Computed values

compound	space group	system	experiment	method	result
C14 Laves phase TiFe2	P63/mmc	-2.4% biaxial strain in the (0001) plane	TiFe2 (P63/mmc): ordered moment = 1.4 μB (for Fe, the largest, on the 6h site, at 4 K)	WC	density of states within about 0.4 eV of the Fermi level 1.204 states/eV per atom; spin polarisation near the Fermi level -2.34 %; largest spin moment on one atom 0.659 μB
monoclinic Rb6GaAlO6	Cm, monoclinic	under biaxial strain of -2.4% in the (001) plane	-	GGA-PBE	energy relative to the unstrained cell 3.427 meV/atom; mean in-plane stress, positive in tension -1.022 GPa
CrPS4	-	sheet, +1% biaxial strain in its plane	-	HSE	largest spin moment on one atom 2.982 μB
orthorhombic NbPt2	Immm, orthorhombic	-	-	vdW-DF-cx	density of states within about 0.2 eV of the Fermi level 0.540 states/eV per atom; mean Fermi velocity 6.210 10⁵ m/s
hexagonal TaN (tantalum nitride)	P6_3/mmc, hexagonal	-	TaN (P6/mmm): volume = 11.31 Å³/atom (diffraction)	AM05	volume 10.6 Å³/atom
Sn3GeO4	Cm	-	-	GGA-PBE	computed band gap 1.37 eV
2H-PbI2	P-3m1	-3% biaxial strain in the (0001) plane	unstrained PbI2 (P-3m1): band gap = 2.6 eV (300 K)	GW (G₀W₀@PBE)	computed band gap 3.13 eV
trigonal Ag2PdSn	P3m1, trigonal	-	-	GGA-PBEsol	mean Fermi velocity 6.932 10⁵ m/s